## Ga₄Rh₅Fe (P4/mmm), (110) facet, d_slab = 4.2 Å
HSEsol results
DOS within ~0.2 eV of E_F: 0.353 states/eV per atom
largest atomic spin magnetic moment: 3.659 μ_B

## In2CuMnS4 (I-42m)
GGA-PBEsol results
length of lattice vector a: 5.613 Å
c-axis lattice parameter: 11.09 Å

## MgYAg6 (C2/m), Lu substituting for Y, 1 in 4
r2SCAN+SOC results
remark: doubtful: it includes the strain energy of another functional's geometry
substitutional energy: 0.00 eV

## Mg₂C₃ (C2/m), Ca_{Mg} center, 1 of 24 replaced
HISS results
theoretical largest energy gap near the Fermi level: 2.536 eV
theoretical electronic gap between occupied and empty levels: 2.536 eV

## InAu₃Sc₄ (R3̄m), (112̄0) facet, d_slab = 12.0 Å
r²SCAN results
γ_surf: 1.15 J m⁻²

## MgCd2STe2 (P3m1), (11-20) surface, 4.4 Å film
r²SCAN results
E_vac − E_VBM: 6.05 eV

## AlGaSb₂ (Pca2₁)
MVS results
harmonic mean of the directional hole effective masses: 0.156 m_0

## RbFrSb₃ (Fmmm), neutral V_{Rb} center, supercell size: 30 atoms
HSE results
theoretical largest energy gap near the Fermi level: 0.453 eV
theoretical electronic gap between occupied and empty levels: 0.000 eV

## PrAl2Si2 (P-3m1)
GGA-PBEsol results
volume: 20.3 Å3/atom

## Al₅Mo (P6₃22)
r²SCAN results
length of lattice vector a: 4.871 Å
c-axis lattice parameter: 8.836 Å
lab value: a = 4.912, c = 8.86 Å (diffraction)

## TaSe₂ (Cmce), free-standing 2D crystal, layer number N = 1
PET-OMat-S (machine-learned potential) results
remark: doubtful: it includes the strain energy of another functional's geometry
enthalpy of formation: -0.81 eV/atom

## Ag₂SrGeSi (I4mm), (100) facet, d_slab = 6.6 Å
r²SCAN results
avg. NN distance r_NN: 2.626 Å
extent of the slab's atomic coordinates along the surface normal: 4.800 Å
minimum atomic pair distance r_min: 2.333 Å